Simulation summary

r²SCAN gives Zn6CuIr (P4/mmm) a V/N of 13.4 Å3/atom.
HSE06 gives RbCa2Mo2O8(OH)·H2O (Cc) a V/N of 15.0 Å3/atom.
r2SCAN+rVV10 predicts that ZnCdMg2Se4 (I-42m) has a V/N of 25.6 Å3/atom.
r2SCAN+rVV10 gives PbTe15S8O56 (P1) (non-spin-polarized) a V/N of 14.3 Å3/atom.
r²SCAN predicts that Pt2MnCr (P4/mmm) has a V/N of 14.5 Å3/atom.
r²SCAN gives CoNi3P8 (R-3) a V/N of 13.3 Å3/atom.
r²SCAN predicts that Al2MgSiC3 (Pnma) has a V/N of 11.0 Å3/atom.
r²SCAN gives Hf (Amm2) a V/N of 23.0 Å3/atom. When Hf (P63/mmc) is measured, the volume is 22.38 Å³/atom (diffraction).
r²SCAN gives Pa2N3Te (P4/nmm) a V/N of 19.2 Å3/atom.
HSE06 predicts that PtZn2O4 (P2_1/m) has a V/N of 11.2 Å3/atom.
r2SCAN+rVV10 predicts that Al2CuLiTe4 (I-4) has a V/N of 28.1 Å3/atom.
r2SCAN+rVV10 gives Y2C2Te (C2/m) a V/N of 19.7 Å3/atom.
r2SCAN+rVV10 predicts that GaAlS3 (R3m) has a V/N of 19.6 Å3/atom.
r²SCAN predicts that Ti2Pt2Li2O9 (P-1) has a V/N of 10.6 Å3/atom.
r²SCAN predicts that Rh3Pd4As10P4 (P21/c) has a V/N of 17.1 Å3/atom.
r2SCAN+rVV10 predicts that Zn2HgTe3 (Cc) has a V/N of 30.1 Å3/atom.
HSE06+D3 predicts that BSe (P6_3mc) has a V/N of 15.5 Å3/atom.
r²SCAN predicts that triclinic CaGe2O5 has a V/N of 11.4 Å3/atom. As measured, it has a volume of 11.35 Å³/atom (diffraction).
r²SCAN gives Rh3Ni (Cmcm) a V/N of 13.2 Å3/atom.
r2SCAN+rVV10 predicts that Zn5P2Se2 (P-4m2) has a V/N of 19.8 Å3/atom.
r2SCAN+rVV10 gives Tc9CrAs19Te (Pm) a V/N of 17.7 Å3/atom.
B3LYP predicts that Sr15Cu32ScO31N (Pmm2) has a V/N of 15.3 Å3/atom.
r²SCAN predicts that TlGe24Si11O71F (P1) has a V/N of 15.1 Å3/atom.
r2SCAN+U predicts that ZnFe2O4 (R-3) has a V/N of 13.6 Å3/atom. In experiments on ZnFe2O4 (Fd-3m), the volume is 10.74 Å³/atom (diffraction).